First-principles data

Formula  Space group  Case  Theory  Result  experiment
strontium yttrium niobate  No. 123  -  SevenNet-l3i5 (machine-learned potential)  stiffness matrix element C11 283.1 GPa; stiffness matrix element C12 69.21 GPa; stiffness matrix element C13 52.16 GPa; stiffness matrix element C33 279.1 GPa; stiffness matrix element C44 -102.7 GPa  -
magnesium metagermanate ilmenite  -  under 3 GPa  rigid-ion Morse (force field)  average volume per atom 9.8 Å3/atom  MgGeO3 (R-3) at ambient pressure: volume 9.67 Å³/atom (diffraction)